crystal & space group & functional & theoretical band gap [eV] & experiment \\
\hline
L10 CoNi & P4/mmm & DFT-r2SCAN & 0.0 & - \\
Cs2LiTlF6 (cesium lithium thallium fluoride) & Fm-3m & DFT-HSE06 & 5.5 & - \\
Na2SnF6 (sodium tin fluoride) & P4_2/mnm & DFT-HSE06 & 7.7 & - \\
KGaGe (potassium gallium germanide) & P6_3/mmc & G0W0 with spin-orbit coupling & 0.6 & - \\
TiNBr & R-3m & DFT-HSE06 & 1.4 & - \\
YOI & P4/nmm & DD-r2SCANH with spin-orbit coupling & 5.1 & - \\
B8 BeSe & - & DFT-HSE06 & 1.0 & BeSe (F-43m): band gap = 4.0 eV \\
CeRuC2 & Cmcm & DFT-r2SCAN & 0.0 & - \\
wulfenite (PbMoO4) & - & DD-r2SCANH with spin-orbit coupling & 4.2 & - \\
trigonal Rb2GeF6 & - & DFT-r2SCAN & 7.2 & - \\
zinc-blende ZnTe & - & DFT-HSE06 & 2.3 & band gap = 2.39 eV (2 K) \\
Ba3ZnNb2O9 (barium zinc niobium oxide) & P-3m1 & DFT-HSE06 & 4.3 & - \\
Cs2AgLuBr6 (cesium silver lutetium bromide) & Fm-3m & r2SCAN+rVV10 & 3.6 & - \\
Mg3CdS4 (magnesium cadmium sulfide) & P-43m & DFT-HSE06 & 3.8 & - \\
KZnAs (potassium zinc arsenide) & P6_3/mmc & r2SCAN+rVV10 & 0.9 & - \\
ScOI & C2/m & DFT-HSE06 & 3.1 & - \\